[PBE] fcc Ir: atomic volume = 15 Å³/atom [measured: volume = 14.15 Å³/atom (diffraction)]
[PBEsol] In3GaAl2N6 [P1], O substituting for N (site 2 of 6), 1 in 12 (remark: doubtful: it relaxed to a cell whose proportions differ from the given one's by over 8%): energy of substitution = -1.9 eV
[PBE] Co3NiSi8 [Pm-3m]: N(E) within ~0.4 eV of EF = 0.267 states/eV per atom
[rev-vdW-DF2] WGeSi(1 1 0) slab [I4mm], 6.9-Å-thick slab: WF = 4.6 eV
[PBE] TaSiC2(11-20) slab [R3m], 9.6-Å-thick slab: E_surf = 1.8 J m⁻²
[PBE] Ti2AlSi3(0 1 0) slab [Amm2], 3.6-Å-thick slab: WF = 4.5 eV
[rSCAN] AlIn3Sb2As2 [Cmm2] (remark: doubtful: the gap is so narrow that the bands may be inverted): CBM effective mass = 0.03 m_0
[r2SCAN] NaLaHfZrO6 [Cm]: maximum phonon frequency at Γ (simulation cell) = 801.6 1/cm
[AM05] Na6PBi [P-6m2], neutral sodium vacancy defect (v_Na) (11-fold site), 24-site supercell (remark: doubtful): net spin magnetic moment per cell = 0.192 μB, largest atomic spin magnetic moment = 0.016 μB
[MACE-MPA-0 (machine-learned potential)] β-MoB: atomic volume = 10 Å³/atom [measured: MoB (I41/amd): volume = 10.23 Å³/atom (diffraction)]
[r2SCAN+D3(BJ)-ATM] Ta2VSi3C6 [P3m1]: N(E) within ~0.4 eV of EF = 0.354 states/eV per atom
[MACE-MPA-0 (machine-learned potential)] Ga2AlN3(11-20) slab [P3m1], 4.7-Å-thick slab: E_surf = 1.8 J m⁻²
[PBE] Sc2O3 [R-3c], (0001) surface, 9.4 Å film: electron affinity χ = 4.0 eV
[PBE] Ge3C [P-3m1]: N(E) within ~0.4 eV of EF = 0.142 states/eV per atom
[revTPSS] wurtzite CdSe [P63mc], (11-20) surface, 6.4 Å film: ionization potential = 5.9 eV [measured: CdSe (P63mc): ionisation energy = 6.6 eV (photoemission threshold)]
[PBEsol] LaRu2Al2B [P4/mmm], copper-for-ruthenium substitution (Cu_Ru), 1 out of 8: N(E) within ~0.4 eV of EF = 0.472 states/eV per atom
[PBE] GaAlNAs(11-20) slab [P3m1], 7.0-Å-thick slab: electron affinity χ = 3.9 eV
[PET-OMat-S (machine-learned potential)] Ga2TeSe [P3m1], neutral gallium-on-tellurium antisite (Ga_Te) (site 2 of 2), 32-atom supercell, elemental reference states (remark: doubtful: it includes the strain energy of another functional's geometry): formation enthalpy = 2.0 eV
[LDA] PdPt2Co3O6(0 1 0) slab [C2/m], 4.2-Å-thick slab: net spin moment = 0.3 Bohr magnetons per atom
[PBEsol] rock-salt ScS [Fm-3m], (110) surface, 3.6 Å film: E_surf = 1.2 J m⁻²
[rSCAN] willemite-II Si3N4 [I-43d], neutral Si vacancy, 28-atom cell, Si-rich (remark: doubtful: it includes the strain energy of another functional's geometry): formation enthalpy = 10.6 eV
[PBEsol] SiO2, slab model of the (100) surface, thickness ≈ 10 Å, S substituted for the outermost O: nearest-neighbor distance averaged over all atoms = 1.811 Å, thickness between the outermost atoms = 11.25 Å, substituent–host nearest-neighbor distance in the film = 2.065 Å
[PBEsol] HfWCN [P3m1]: lattice parameter a = 2.970 Å, unit-cell parameter c = 5.757 Å, density ρ = 14.66 g/cm3, nearest-neighbor distance averaged over all atoms = 2.203 Å, mean W–neighbor distance (6 nearest neighbors) = 2.175 Å
[PW91] SnGe2STe2(0 1 0) slab [Cm], 8.4-Å-thick slab (remark: doubtful: it includes the strain energy of another functional's geometry): E_surf = 0.2 J m⁻²
[SCAN] TiTaAl4 [Amm2], neutral Ta vacancy, 36-atom cell: N(E) within ~0.4 eV of EF = 0.400 states/eV per atom
[MACE-MPA-0 (machine-learned potential)] eta2-AlCu(1 0 0) slab [C2/m], 11.0-Å-thick slab: E_surf = 1.4 J m⁻²
[LDA] ScNi6C2S2 [Pm]: atomic volume = 12 Å³/atom
[AM05] TiSTe, neutral tellurium-on-titanium antisite (Te_Ti) in a sheet, +3% in-plane biaxial strain, 36-atom supercell: N(E) within ~0.4 eV of EF = 0.383 states/eV per atom
[MACE-MPA-0 (machine-learned potential)] Nb2ZrTiO8 [I-42m]: second-order elastic constant C11 = 346.9 GPa, second-order elastic constant C12 = 157.3 GPa, second-order elastic constant C13 = 112.3 GPa, second-order elastic constant C33 = 261.7 GPa, second-order elastic constant C44 = -554.8 GPa, maximum phonon frequency at Γ (simulation cell) = 650.8 1/cm
[PBEsol] SrTiNi2Sb2 [R3m], neutral strontium vacancy defect (v_Sr), 24-atom supercell, elemental reference states: formation enthalpy = 2.7 eV
[PBEsol] In2AlPSb2 [P3m1]: E_form = -0.1 eV per atom
[MS2] rutile-type IrO2, antimony-for-iridium substitution (Sb_Ir), x_Sb = 12.5%: N(E) within ~0.4 eV of EF = 0.410 states/eV per atom